DFT results

## Ca1 Si2 Tl2 [P4mm], (110) in-plane biaxial strain of +1%, no out-of-plane cell relaxation
revPBE+D3(BJ) results
remark: doubtful
electronic DOS in a window of about ±0.2 eV centered on the Fermi energy: 0.260 states/eV per atom

## Mg2 S6 Se1 Zn5 [R3m]
DFT (PBE) results
directionally averaged hole effective mass (harmonic mean): 0.636 m_e

## B2 Fe13 La3 [P6/mmm]
DFT (PBE) results
cell length a: 5.176 angstrom
lattice parameter c: 11.06 angstrom

## In5Al2P4As3 [R3m]
AM05 results
calculated direct gap Eg,dir: 0.262 eV

## S3 Si1 Zn1, free-standing 2D crystal
HSE06 hybrid DFT results
remark: doubtful: this k-mesh is coarse for a metal
work function φ: 5.29 eV

## CdCl2 [P-3m1]
r2SCAN meta-GGA results
remark: doubtful: it includes the strain energy of another functional's geometry
relative energy E_rel (reference: R-3m structure): 1.72 meV/atom

## ordered Hf0.25Zr0.25Ti0.5O2 [Pmmm], (001)-plane biaxial strain: +1%
PET-OMat-S (machine-learned potential) results
V/N: 12.0 Å^3/atom

## B4 C4 Cu1 Li3 [P2/m], under uniaxial strain of +3% in the [001] direction
PBEsol0 results
calculated band-gap energy: 1.48 eV

## SnGeO2 [P4/nmm], -0.8% biaxial strain in the (001) plane
DFT-LDA results
directionally averaged hole effective mass (harmonic mean): 1.154 m_e
energy difference ΔE with respect to the unstrained lattice: 1.536 meV/atom
average of the two in-plane principal stresses (tension taken as positive): -1.979 GPa

## yttrium oxyorthogermanate [C2/c], (100) in-plane biaxial strain of +2.4%, no out-of-plane cell relaxation
DFT (PBEsol) results
effective mass of electrons: 0.45 m_e

## Ru1 Si2 [Fm-3m], at the lattice parameters of NiSi2
DFT (PBE) results
⟨dNN⟩: 2.358 angstrom
mean bond length between the Ru site and its 8 nearest neighbours: 2.358 angstrom

## Al6 N5 P1 [Cm], at the lattice parameters of Ga6N5P
DFT (PBEsol) results
⟨dNN⟩: 1.970 angstrom
mean radius of the first coordination shell around the aluminum site: 2.003 angstrom

## ordered Hf0.8Ti0.2B [Immm], at the lattice parameters of Hf4TiC5
LAK results
electronic DOS in a window of about ±0.2 eV centered on the Fermi energy: 0.463 states/eV per atom

## ordered GaSb0.25As0.75 [P-43m]
DFT (PBEsol) results
bulk elastic modulus: 64 GPa

## Pt1 Se4 Sn1 [P3m1], at the lattice parameters of SnPtS4
r²SCAN+D3(BJ) results
⟨dNN⟩: 2.556 angstrom
mean bond length between the Se site and its 3 nearest neighbours: 2.557 angstrom

## Ca1 Cu4 Li1 [Cmmm], (100)-plane biaxial strain: +1%
AM05 results
electronic DOS in a window of about ±0.2 eV centered on the Fermi energy: 0.392 states/eV per atom
energy difference ΔE with respect to the unstrained lattice: 0.812 meV/atom
average of the two in-plane principal stresses (tension taken as positive): 0.838 GPa

## B2 ScPt [Pm-3m]
r2SCAN meta-GGA results
elastic constant C44: 55.34 GPa
VRH Poisson's ratio: 0.366
longitudinal wave velocity of the polycrystalline aggregate: 4.347 km s⁻¹
transverse acoustic velocity vT in polycrystalline form: 1.998 km s⁻¹
Debye temperature (elastic): 256.9 K
observed: Debye temperature 227 K (CsCl type, calorimetric, extrapolated to 0 K)

## Ba2ZrSnO6 [Fm-3m]
DFT (PBEsol) results
remark: doubtful
lowest Γ-point phonon frequency excluding acoustic modes (imaginary reported as negative): 17.61 1/cm

## rhombohedral vanadium sesquioxide
PET-OMat-S (machine-learned potential) results
remark: doubtful: it relaxed to a cell whose proportions differ from the given one's by over 8%
V/N: 10.7 Å^3/atom
observed: volume 9.88 Å³/atom (diffraction)

## As1 Ga3 In1 N3 [Amm2]
MACE-MPA-0 (machine-learned potential) results
Debye temperature (elastic): 334.0 K

## Bi1 Ga1 Ge2 Te5 [R3m]
PET-MAD-S 1.6 (machine-learned potential) results
remark: doubtful: it includes the strain energy of another functional's geometry
ΔEf: -0.15 eV per atom

## Ga1 In2 P3 [Imm2]
MACE-MPA-0 (machine-learned potential) results
V/N: 24.7 Å^3/atom

## Ca1 O3 Os1 [I4/mcm], uniaxial strain ∥ [110]: +2.25%, transverse dimensions constant
DFT (PBE) results
calculated band-gap energy: 0.00 eV

## La2HgSnO6 [R-3]
SevenNet-l3i5 (machine-learned potential) results
bulk elastic modulus: 85 GPa